First-principles data

formula, symmetry, system, experiment, functional, remark, result
BiSbIn₂S₆, "Pm, no. 6", -, -, PBEsol, -, density 5.071 g/cm³; mean distance to the nearest neighbour 2.618 Å; lattice constant a 6.576 Å; lattice constant b 3.847 Å; lattice constant c 9.746 Å; mean distance from Bi to its 6 nearest neighbours 2.814 Å
TiMoWAl, "P4mm, no. 99", -, -, r2SCAN, -, density 9.374 g/cm³; mean distance to the nearest neighbour 2.717 Å; lattice constant a 3.226 Å; lattice constant c 6.037 Å; mean distance from the Mo site to its 14 nearest neighbours 2.904 Å
PtPd2Li, P4/mmm, -, -, r2SCAN, -, density 12.10 g/cm³; mean distance to the nearest neighbour 2.712 Å; lattice constant a 3.872 Å; lattice constant c 3.797 Å; mean distance from the Li site to its 12 nearest neighbours 2.720 Å
GaAlB₂As₄, "Cm, no. 8", -, -, r2SCAN, -, density 4.843 g/cm³; mean distance to the nearest neighbour 2.178 Å; lattice constant a 12.15 Å; lattice constant b 3.666 Å; lattice constant c 6.518 Å; β of the conventional cell 99.17 °
ordered AlAs₀.₇₅Sb₀.₂₅, "P-4m2, no. 115", -, -, r2SCAN, -, density 3.862 g/cm³; mean distance to the nearest neighbour 2.496 Å; lattice constant a 4.105 Å; lattice constant c 11.60 Å; mean distance from the Al site to its 4 nearest neighbours 2.514 Å
BaZnSi, "P-6m2, no. 187", -, -, r2SCAN, -, density 4.778 g/cm³; mean distance to the nearest neighbour 2.840 Å; lattice constant a 4.337 Å; lattice constant c 4.924 Å; mean distance from the Zn site to its 3 nearest neighbours 2.504 Å
CsAgPo, P4/nmm, -, -, r2SCAN, -, density 6.456 g/cm³; mean distance to the nearest neighbour 3.299 Å; lattice constant a 5.205 Å; lattice constant c 8.542 Å; mean distance from the Cs site to its 9 nearest neighbours 3.888 Å
K₂LiInCl₆, "P-3m1, no. 164", -, -, r2SCAN, -, density 2.580 g/cm³; mean distance to the nearest neighbour 2.710 Å; lattice constant a 7.041 Å; lattice constant c 6.187 Å; mean distance from K to its 12 nearest neighbours 3.621 Å
LuSeCl, F-43m, -, -, HSE06, -, density 6.483 g/cm³; mean distance to the nearest neighbour 2.887 Å; lattice constant a 6.668 Å; mean distance from the Lu site to its 8 nearest neighbours 2.887 Å
Mn₃WV₈, "P-4m2, no. 115", -, -, r2SCAN, doubtful, density 7.556 g/cm³; mean distance to the nearest neighbour 2.579 Å; lattice constant a 4.891 Å; lattice constant c 6.948 Å; mean distance from W to its 16 nearest neighbours 2.903 Å; mean distance from Mn to its 16 nearest neighbours 2.904 Å
ZnAlInTiO₆, "R3, no. 146", -, -, r2SCAN, -, density 5.571 g/cm³; mean distance to the nearest neighbour 1.928 Å; lattice constant a 5.157 Å; lattice constant c 13.63 Å; mean distance from In to its 6 nearest neighbours 2.179 Å; mean distance from Al to its 6 nearest neighbours 1.929 Å
Ta₂Mo₃Ni, "R-3m, no. 166", -, -, r2SCAN, -, density 12.40 g/cm³; mean distance to the nearest neighbour 2.686 Å; lattice constant a 5.059 Å; lattice constant c 12.84 Å; mean distance from the Mo site to its 6 nearest neighbours 2.550 Å
rock-salt SnTe, Fm-3m, -1.5% uniaxial strain along [001], unstrained SnTe (Fm-3m): density = 6.15 g/cm³ (solid at the melting point), PBEsol, -, density 6.692 g/cm³; mean distance to the nearest neighbour 3.095 Å; shortest distance from Te to its first shell of neighbours 3.095 Å; longest distance from Te to its first shell of neighbours 3.142 Å; mean transverse strain 0.002 %
VIrPd, P63/mmc, -, -, r2SCAN, -, density 13.78 g/cm³; mean distance to the nearest neighbour 2.533 Å; lattice constant a 4.254 Å; lattice constant c 5.375 Å; mean distance from the Pd site to its 11 nearest neighbours 2.686 Å
NbV₅N₃, "Cm, no. 8", -, -, r2SCAN, -, density 6.607 g/cm³; mean distance to the nearest neighbour 1.982 Å; lattice constant a 4.962 Å; lattice constant b 8.560 Å; lattice constant c 4.613 Å; β of the conventional cell 91.65 °
Fe3Zn, Pm-3m, -, -, r2SCAN, -, density 7.995 g/cm³; mean distance to the nearest neighbour 2.576 Å; lattice constant a 3.644 Å; mean distance from the Zn site to its 12 nearest neighbours 2.576 Å
MnCuFe₂Pt₂Ni₆, "I4mm, no. 107", -, -, PBEsol, -, density 11.52 g/cm³; mean distance to the nearest neighbour 2.491 Å; lattice constant a 3.670 Å; lattice constant c 20.82 Å; mean distance from Mn to its 12 nearest neighbours 2.525 Å; mean distance from Cu to its 12 nearest neighbours 2.525 Å
B₄P₃Sb, "P3m1, no. 156", -, -, r2SCAN, -, density 4.055 g/cm³; mean distance to the nearest neighbour 1.997 Å; lattice constant a 3.322 Å; lattice constant c 11.05 Å; mean distance from the B site to its 4 nearest neighbours 2.050 Å
pyrite-type platinum dibismuthide, -, -, "density = 13.526 g/cm³ (pyrite, 298 K), a = 6.696 Å (cubic beta phase, single crystal, X-ray diffraction)", PBEsol, -, density 13.40 g/cm³; mean distance to the nearest neighbour 2.778 Å; lattice constant a 6.723 Å; mean distance from the Bi site to its 4 nearest neighbours 2.840 Å
FeCo₃Sn₈, "P422, no. 89", -, -, r2SCAN, "doubtful: a missing or small moment may come from starting with too little spin, or none", density 9.075 g/cm³; mean distance to the nearest neighbour 2.707 Å; lattice constant a 6.302 Å; lattice constant c 5.448 Å; mean distance from Fe to its 10 nearest neighbours 2.707 Å; mean distance from Co to its 10 nearest neighbours 2.718 Å
B₅N₄As, "I-4m2, no. 119", -, -, r2SCAN, -, density 4.260 g/cm³; mean distance to the nearest neighbour 1.647 Å; lattice constant a 2.727 Å; lattice constant c 19.40 Å; mean distance from the As site to its 4 nearest neighbours 1.933 Å
K₂TlAsF₆, "R3, no. 146", -, -, r2SCAN, -, density 4.203 g/cm³; mean distance to the nearest neighbour 2.216 Å; lattice constant a 6.635 Å; mean distance from the F site to its first shell of neighbours 2.095 Å
H₂As₂ZrO₆, "P-3m1, no. 164", -, -, HSE06+D3, -, density 3.668 g/cm³; mean distance to the nearest neighbour 1.643 Å; lattice constant a 5.672 Å; lattice constant c 5.510 Å; mean distance from the As site to its 4 nearest neighbours 1.628 Å
LaRhAl₄Si₂, "P4/mmm, no. 123", -, -, r2SCAN, -, density 4.653 g/cm³; mean distance to the nearest neighbour 2.548 Å; lattice constant a 4.247 Å; lattice constant c 8.030 Å; mean distance from the La site to its 16 nearest neighbours 3.319 Å